Simulation summary

| Compound | Symmetry | experiment | Method | Volume [Å³/atom] |
|---|---|---|---|---|
| AgGaMg4Li2 | P4/mmm, tetragonal | - | PET-MAD-S 1.6 (machine-learned potential) | 18.0 |
| ZnHg3Se2Te2 | Cm, monoclinic | - | Stillinger-Weber (force field) | 29.3 |
| MgZnAl4O8 | F-43m | - | PBEsol | 9.6 |
| SnGeSi10 | Pm | - | MACE-MPA-0 (machine-learned potential) | 21.8 |
| wurtzite cadmium(II) telluride | P6_3mc, hexagonal | CdTe (F-43m): volume 34.01 Å³/atom (diffraction) | PBEsol | 34.2 |
| NbTiSi2 | Immm, orthorhombic | - | PBE | 15.3 |
| Bi2In2Ni3 | C2/m, monoclinic | - | PBE | 19.9 |
| Pd4SiGe3 | Pm, monoclinic | - | PBEsol | 15.5 |
| Li3NaF4 | Pm-3m, cubic | - | r2SCAN | 9.3 |
| In2GaAsP2 | Cc | - | r²SCAN+rVV10 | 24.3 |
| AlGa2As2Sb | P3m1, trigonal | - | PBEsol | 24.7 |
| GaSc2YN4 | R3m, rhombohedral | - | PBEsol | 11.5 |